We ran SevenNet-l3i5 (machine-learned potential) on Al3InP3As (Pmm2) (+1.5% (001) biaxial strain, out-of-plane dimension fixed) and found that its energy relative to the unstrained cell is 4.907 meV/atom and its mean in-plane stress, positive in tension is 2.232 GPa.
We ran DFT-LDA on AlB (R-3m) and found that its calculated band gap is 0.0 eV.
When Sn7Si (R3m) (biaxial ε_∥ = +0.75%, (11-20) plane) is calculated with PET-OMAD-S (machine-learned potential), the lowest optical phonon at the zone centre (negative if imaginary) is 25.50 cm⁻¹.
We ran DD-RSH-CAM+SOC on LuAu2GaS4 (I-4) and found that its calculated smallest direct gap is 2.004 eV.
We ran TASK on NbGaMg4O8 (F-43m) and found that its hole mass (harmonic mean over directions) is 1.135 m_e.
When Al2GaScN4 (Cmmm) is calculated with DFT (PBEsol), the energy of formation is -1.2 eV/atom.
We ran PET-MAD-S 1.6 (machine-learned potential) on SnAuPdZr (F-43m) and found that its volume is 19 Å³/atom.
When ZrTi (P4/mmm) is calculated with PET-OMAD-S (machine-learned potential), the bulk modulus is 89 GPa. Experiment gives ZrTi (alloy, P63/mmc) a bulk modulus of 93.4 GPa (298 K, ultrasonic sound velocities).
When InY2Ge (Amm2) (same cell size and shape as La2InGe) is calculated with HSE03+SOC, the density of states within about 0.2 eV of the Fermi level is 0.629 states/eV per atom and the mean Fermi velocity is 3.894 10⁵ m/s.
We ran DFT (PBEsol) on wurtzite GaN (P63mc) (+4.5% shear strain between [1-100] and [11-20]) and found that its lowest optical phonon at the zone centre (negative if imaginary) is 134.1 cm⁻¹.
When GaMnInF6 (P312) (biaxial ε_∥ = +3%, (0001) plane) is calculated with evGW0@r²SCAN, the calculated band gap is 6.9 eV.
When CoFeBa4O6 (C2/m) is calculated with HSE06 hybrid DFT, the bulk modulus is 90 GPa.
When Pd3Zn (Pm-3m) (+0.75% biaxial strain in the (001) plane) is calculated with r²SCAN-L, the volume is 15 Å³/atom.
When FrBrCl (C2/m) (at 1 GPa) is calculated with DFT (PBEsol), the volume is 38 Å³/atom.
We ran rigid-ion Morse (force field) on ZnMg3Si2O8 (P-3m1) and found that its shear modulus (Hill average) is 46.97 GPa, its Young's modulus (Hill average) is 123.8 GPa, its elastic constant C11 is 142.6 GPa, its elastic constant C12 is 88.11 GPa, its elastic constant C13 is 67.30 GPa and its elastic constant C33 is 332.2 GPa.
We ran DD-PBE0 on zinc silicate-III (Pnma) (biaxial ε_∥ = -0.5%, (010) plane) and found that its calculated smallest direct gap is 6.304 eV. As measured, unstrained Zn2SiO4 (willemite, R-3) has a band gap of 5.4 eV.
When hexagonal boron nitride (under uniaxial strain of +1.5% in the [1-100] direction) is calculated with GFN1-xTB (tight binding), the energy relative to the unstrained cell is 4.903 meV/atom and the uniaxial stress, positive in tension is 11.17 GPa.
We ran PBEsol+DMFT on L12 niobium trialuminide and found that its largest lasting moment of a d shell in the paramagnet is 0.094 μB, its largest instantaneous moment of a d shell is 1.705 μB and its mass enhancement of the quasiparticles is 1.071.
We ran MS2 on Ga2Ni2Ge (P-3m1) (remark: doubtful: it includes the strain energy of another functional's geometry) and found that its energy of formation is -0.4 eV/atom.
When ilmenite nickel(II) titanate (R-3) (under uniaxial strain of +4.5% in the [1-100] direction) is calculated with r²SCAN+rVV10 (remark: not the ground state), the largest spin moment on one atom is 1.655 μB, the energy relative to the unstrained cell is 14.78 meV/atom and the uniaxial stress, positive in tension is 10.63 GPa. Measurements on unstrained NiTiO3 (trigonal, R-3) find an ordered moment of 2.2 μB (for Ni, 4.2 K).
We ran PET-OMAD-S+D3(BJ) (machine-learned potential) on Sr4As2HBr (R-3m) and found that its bulk modulus is 31 GPa.
When Cr2AlY6N3 (C2/m) is calculated with AM05 (remark: not the ground state), the density of states within about 0.4 eV of the Fermi level is 0.690 states/eV per atom, the spin polarisation near the Fermi level is 0.59 % and the largest spin moment on one atom is 3.983 μB.
When TiSr2GeO6 (Fm-3m) is calculated with DFT-LDA, the lowest optical phonon at the zone centre (negative if imaginary) is -32.92 cm⁻¹.
When La5Ga (Cmmm) is calculated with PET-OMat-S (machine-learned potential), the lowest optical phonon at the zone centre (negative if imaginary) is 37.58 cm⁻¹.